HoS (Fm$\bar{3}$m)
functional: PET-OMat-S (machine-learned potential)
volume: 20.6 Å³/atom
lab value: volume = 20.10 Å³/atom (diffraction)

PbS$_2$ (I4/mcm), neutral lead monovacancy, calculated in a cell of 24 atoms
functional: RPBE
calculated widest gap near the Fermi level: 0.571 eV
calculated gap between filled and empty levels: 0.000 eV

KMgAs (P6$_3$mc), (11$\bar{2}$0) face, 8.9 Å slab
functional: DFT (PBEsol)
calculated smallest direct gap: 0.699 eV

Cu2CdSiSe4 (I-4)
functional: DFT (PBEsol)
lattice constant a: 5.608 Å
lattice constant c: 11.24 Å

Pt$_2$SSe$_2$Te, indium atom occupying a platinum lattice site (next to 3 Se and 3 Te) in a sheet, 1/8 substitution
functional: DFT-LDA
remark: doubtful: it includes the strain energy of another functional's geometry
substitution energy: -0.04 eV

zinc-blende SiSn, (110) face, 8.6 Å thick hydrogen-passivated film
functional: SevenNet-l3i5 (machine-learned potential)
surface energy relative to the bulk and H2 molecules: 0.537 J/m²

SnGeS$_2$Se$_2$ (C2/m)
functional: r2SCAN0
calculated widest gap near the Fermi level: 1.692 eV
calculated gap between filled and empty levels: 1.692 eV

anatase TiO2 (I41/amd)
functional: DFT (PBE)
lattice constant a: 3.806 Å
lattice constant c: 9.704 Å
density: 3.773 g/cm³
mean distance to the nearest neighbour: 1.949 Å
shortest distance between two atoms: 1.949 Å
lab value: a = 3.78, c = 9.51 Å (anatase, 300 K), density = 3.9 g/cm³ (anatase)

Co$_2$CrFe$_3$O$_8$ (R$\bar{3}$m)
functional: rigid-ion Morse (force field)
remark: not the ground state
volume: 10.4 Å³/atom

Mg$_3$ZnO$_4$ (Pm$\bar{3}$m), aluminum atom occupying a zinc lattice site, 1/4 substitution
functional: MACE-MPA-0 (machine-learned potential)
substitution energy: -1.61 eV

GeSi$_3$O$_8$ (Cmmm), neutral oxygen monovacancy (site 3 of 3), pure-element reservoirs, 24-atom supercell
functional: AM05
remark: doubtful: it includes the strain energy of another functional's geometry
defect formation energy: 4.54 eV

Ni, (001) face, 8.7 Å slab
functional: MEAM (force field)
surface energy: 1.94 J/m2
lab value: Ni (Fm-3m): mean surface energy = 1.82 J/m²

Al$_2$Ga$_2$As$_3$Sb (Pmm2)
functional: rSCAN
remark: doubtful
hole mass (harmonic mean over directions): 0.177 m_e

Mg$_2$Cd$_2$S$_2$TeSe (Cmm2)
functional: DFT (PBEsol)
density: 4.221 g/cm³
mean distance to the nearest neighbour: 2.540 Å
mean distance from Se to its 4 nearest neighbours: 2.610 Å
mean distance from Te to its 4 nearest neighbours: 2.735 Å

Ge5Si (P3m1), (11-20) surface, 6.1 Å film, hydrogen-capped
functional: HSE06 hybrid DFT
calculated smallest direct gap: 2.176 eV

In4SbAs3 (P-43m)
functional: DFT (PBE)
bulk modulus: 45 GPa